Calculated properties

crystal & symmetry & case & method & result & experimental value \\
\hline
AcHgBi2 & P4/nmm & - & GGA-PBEsol & cell volume per atom 30 A^3/atom & - \\
LaRu3B2 & No. 191 & - & GGA-PBEsol & cell volume per atom 13 A^3/atom & volume 13.63 Å³/atom (diffraction) \\
Zr3Fe4Si4 (121) surface & No. 71 & - & RPBE & H adsorption energy (RPBE) -0.896 eV & - \\
Y2OS2 & No. 14 & - & r²SCAN & volumetric mass density 4.43 g/cc; E_hull (compound itself excluded from the hull) 12 meV per atom; cohesive energy E_c 6.34 eV/atom & - \\
PdGeS3 & No. 12 & gallium incorporated on the germanium sublattice & the study of a defect (r2SCAN+rVV10, against HSE06's band edges) & mid-gap defect formation energy in the most favourable chemical-potential limit 0.55 eV & - \\
Si2BAs & No. 122 & magnesium at an interstitial site & the study of a defect (r2SCAN, against HSE06's band edges) & mid-gap defect formation energy in the most favourable chemical-potential limit 3.42 eV; interstitial E_f at E_F = E_g/2 (elemental chemical potential) 2.23 eV & - \\
Sr3CoN3 & No. 176 & - & r²SCAN & volumetric mass density 4.55 g/cc; E_hull (compound itself excluded from the hull) -2 meV per atom; cohesive energy E_c 4.19 eV/atom & - \\
LiIr3 & Imm2 & (051) surface & r²SCAN & γ_surf 2.4 J/m² & - \\
NiTaO4 & No. 13 & - & r²SCAN & cell volume per atom 10 A^3/atom & - \\
Ac6IrO12 & No. 148 & - & r²SCAN & net magnetic moment μ 0.0 μ_B/atom & - \\
orthorhombic La2Ti2O7 & No. 36 & - & HSE & E_form -3.5 eV/atom & - \\
ZnBeC8O8N12H20Cl4 & P-1 & - & HSE06+D3 & E_form -0.7 eV/atom & - \\